Calculated properties

Crystal, Space group, System, Method, Calculated band gap Eg [eV], experimental value
anatase-type ZrO2, I41/amd, -, LDA, 3.9, ZrO2 (P21/c): band gap = 5.5 eV
rhombohedral NbNaO3, "R3c, no. 161", uniaxial strain ε = +1.5% along [0001], GLLB-SC, 5.2, "unstrained NbNaO3 (perovskite, Pbcm): band gap = 3.3 eV"